Simulation summary

## TiGeO₄ (P4̄2₁m)
rigid-ion Morse (force field) results
average volume per atom: 9.9 Å^3/atom

## ordered In₀.₅Ga₀.₅P (P3m1), under biaxial strain of +2.4% in the (0001) plane
r2SCAN meta-GGA results
average volume per atom: 23.8 Å^3/atom

## ZrNbN2 (P-6m2), +1% biaxial strain in the (0001) plane
r2SCAN meta-GGA results
average volume per atom: 11.6 Å^3/atom

## Hf₂SnSiO₈ (I4̄m2), under biaxial strain of +2% in the (001) plane
MACE-MPA-0 (machine-learned potential) results
average volume per atom: 12.6 Å^3/atom

## FeAlO3 (R32), at 2 GPa
r2SCAN meta-GGA results
average volume per atom: 9.2 Å^3/atom
expt.: FeAlO3 (Pna21) at ambient pressure: volume = 9.85 Å³/atom (298 K, diffraction)

## Ge₂SiC (Pmm2), +2% uniaxial strain parallel to [010]
DFT (PBE) results
average volume per atom: 16.5 Å^3/atom

## WCo3GeSi3 (R3)
DFT (PBEsol) results
average volume per atom: 12.1 Å^3/atom

## PtCuGa2 (P4/mmm)
PET-OMat-S (machine-learned potential) results
average volume per atom: 14.8 Å^3/atom